Computed values

DSH predicts that Ca₄Nb₂O₉ (P6₃/m, no. 176) has a calculated smallest direct gap of 7.346 eV. mBJ predicts that AuIrS₂ (R3̄m, no. 166) (-1% uniaxial strain along [0001]) has a calculated smallest direct gap of 2.056 eV. HISS+SOC gives ordered InAs₀.₂Sb₀.₈ (I4̄m2, no. 119) a calculated smallest direct gap of 0.191 eV. DD-RSH-CAM gives orthorhombic beryllium silicon nitride (Pna2₁, no. 33) (-0.8% biaxial strain in the (001) plane) a calculated smallest direct gap of 7.780 eV. DFT-HSE06 gives I₆Sr₂Zn (C2/m, no. 12) a calculated smallest direct gap of 3.057 eV and a hole mass (harmonic mean over directions) of 1.246 m_e. r2SCANh predicts that FrNbS₄Tl₂ (I4̄2m, no. 121) (+1.6% uniaxial strain along [110], other dimensions held) has a calculated smallest direct gap of 3.467 eV. DFT-HSE06 gives Cd₂MgSSe₂ (P3m1, no. 156) a calculated smallest direct gap of 1.777 eV. DFT (LDA) predicts that germanium(II) telluride (Pmn2₁, no. 31) (remark: doubtful) has a calculated smallest direct gap of 0.344 eV. DFT-HSE06 gives NiAs-type magnesium telluride (P6₃/mmc, no. 194) (-3% biaxial strain in the (11-20) plane) a calculated smallest direct gap of 2.629 eV. Experimentally, unstrained MgTe (F-43m) has a band gap of 3.5 eV (quoted in the Experimental column of Table 1). mTASK gives delafossite silver aluminium oxide (R3̄m, no. 166) (-1.5% uniaxial strain along [1-100]) a calculated smallest direct gap of 3.899 eV. DFT-r2SCAN gives ordered MgTe₀.₂₅Se₀.₇₅ (Pm3̄m, no. 221) a calculated smallest direct gap of 1.854 eV. PBE0+SOC gives RbAgZrF6 (P312) a calculated smallest direct gap of 6.093 eV. evGW0@r2SCAN gives AgAlSTe (I2₁2₁2₁, no. 24) a calculated smallest direct gap of 2.313 eV. DFT-PBEsol predicts that Cd₂S₂Se₃Zn₃ (R3m, no. 160) (-2% biaxial strain in the (11-20) plane) has a calculated smallest direct gap of 0.690 eV. DSH predicts that AgI₆LaRb₂ (P3̄m1, no. 164) has a calculated smallest direct gap of 4.732 eV. SCAN gives KNa2P (Pmmn) (+1.5% biaxial strain in the (001) plane) a calculated smallest direct gap of 0.702 eV. revM06 predicts that Al₂InP₃ (P3m1, no. 156) (+1% biaxial strain in the (0001) plane) has a calculated smallest direct gap of 4.067 eV. HSE06+D3 gives Ga₂In₂S₃Se (P3m1, no. 156) (at 1.5 GPa) a calculated smallest direct gap of 1.882 eV. DFT-r2SCAN predicts that H₆IrRbSr (F4̄3m, no. 216) (on the lattice of CsSrIrH6) has a calculated smallest direct gap of 3.391 eV. HSE12 gives ordered Cd₀.₂₅Mg₀.₇₅Se (Pmm2, no. 25) a calculated smallest direct gap of 3.247 eV. DFT-PBEsol gives HgCd4SSe4 (Imm2) a calculated smallest direct gap of 0.231 eV. DFT (LDA) gives SrCa2NP (P4/mmm) a calculated smallest direct gap of 0.253 eV. DFT-HSE06 predicts that AlN (F-43m) (+3% biaxial strain in the (001) plane, other dimensions held) has a calculated smallest direct gap of 4.913 eV. As measured, AlN (F-43m) has a smallest direct gap of 5.93 eV (film, spectroscopic ellipsometry). DFT-r2SCAN predicts that AuLaO2 (P63/mmc) has a calculated smallest direct gap of 0.922 eV. DFT-HSE06 gives O₆PbPtW (P312, no. 149) a calculated smallest direct gap of 3.389 eV. DFT-PBEsol predicts that AlGaIn₂S₄ (I4̄, no. 82) has a calculated smallest direct gap of 1.629 eV. TASK predicts that B7N4P3 (I-4m2) has a calculated smallest direct gap of 1.256 eV. HSE03 gives ordered Sn₀.₁₂₅Ge₀.₁₂₅Si₀.₇₅ (P4̄2m, no. 111) a calculated smallest direct gap of 0.540 eV. GW (G₀W₀@r2SCAN) predicts that CdPb₂S₃ (Immm, no. 71) (+0.8% biaxial strain in the (001) plane) has a calculated smallest direct gap of 1.879 eV. DFT-HSE06 predicts that Ag₂MgS₄Sn (I4̄2m, no. 121) has a calculated smallest direct gap of 1.641 eV and a hole mass (harmonic mean over directions) of 0.506 m_e. DFT-HSE06 gives FHNa (C2/m, no. 12) a calculated smallest direct gap of 8.363 eV. DD-RSH-CAM predicts that BeHgZn2S4 (R3m) has a calculated smallest direct gap of 2.470 eV.